Calculated properties

monoclinic K4GeP4S12 (space group C2/c, No. 15) by r2SCAN+rVV10 -> formation energy per atom -0.79 eV atom⁻¹
rhombohedral Sb4TeSe2 (space group R3m, No. 160) by r2SCAN+D4 -> total magnetic moment per atom 0.00 Bohr magnetons per atom
TiAl3-type Pd3Ta by r2SCAN -> atomic volume 15.2 Å³/atom [expt.: volume 15.01 Å³/atom (diffraction)]
Fe2N (space group P-3m1) by r2SCAN -> max. atomic moment 3.00 Bohr magnetons, volume magnetization μ_0M 0.00 T, absolute spin polarisation at the Fermi level 0.0 %, magnetic energy difference ΔE = E_other − E_FM (lowest-energy other order) -74 meV per magnetic atom [expt.: Fe2N (Pbcn): ordered moment 0.06 μB (for Fe, average moment per Fe); Fe2N (ζ, Pbcn): saturation moment per atom 0.033 μB]